formula  symmetry  case  expt.  method  result
SnTe  P63mc, hexagonal  -  SnTe (Fm-3m): volume = 31.45 Å³/atom (diffraction)  r2SCAN+rVV10  cell volume per atom 32.8 Å³ per atom
chalcopyrite AgInTe2  -  temperature: 600, bands: hse06, carriers: holes, doping: 19  -  AMSET without the carriers' screening of phonons (r2SCAN's bands fitted to HSE06's, with spin-orbit coupling)  hole mobility at 600 K (AMSET) 43 cm²/Vs; AMSET hole mobility along the second-best axis at 600 K 41 cm²/Vs; POP share of the total hole scattering rate at 600 K (pure crystal) 90 %; polar optical phonon scattering rate of holes in the pure crystal at 600 K 70.0 per ps; μh (p = 10¹⁹ cm⁻³, 600 K, AMSET) 35 cm²/Vs; electrical conductivity σ computed with AMSET for 10¹⁹ cm⁻³ hole doping at 600 K 56 S/cm
NaBa2Nb4O12  P4/mmm  -  -  r²SCAN  shear modulus G 113 GPa; modulus of elasticity 284 GPa
SrAl4O7  C2/c, monoclinic  -  volume = 13.03 Å³/atom (diffraction)  a learned potential, at 300 K with vibrations, on a structure that the potential relaxed and DFT didn't  V(300 K) from an ML potential including phonons 13.07 Å³ per atom
Al2TaO4N  Pnma, orthorhombic  -  -  r²SCAN  bulk modulus B 209 GPa
Cu2Be13Te14  Pm, monoclinic  temperature: 300  -  Boltzmann equation in the hybrid HSE06  HSE06-BTE ⟨κl⟩ at 300 K 4.83 W/m-K; min. principal κL (300 K, BTE, HSE06) 2.06 W/m-K; lattice thermal conductivity anisotropy ratio κ_max/κ_min at 300 K (BTE, HSE06) 3.16; HSE06 mean relative line width of the phonon modes at 300 K from the Peierls-Boltzmann equation 2.49 %; κC/(κP + κC) at 300 K (phonon BTE, HSE06) 9.69 %
In3GeO6  Ia-3  -  -  r2SCAN+rVV10, for the best-conducting or the mean polarisation  energy of the lowest-lying plasmon mode for the most conducting or the mean polarization 1.77 eV
TlCuO  R-3c, rhombohedral  -  -  r2SCAN+U  ΔHf -0.58 eV per atom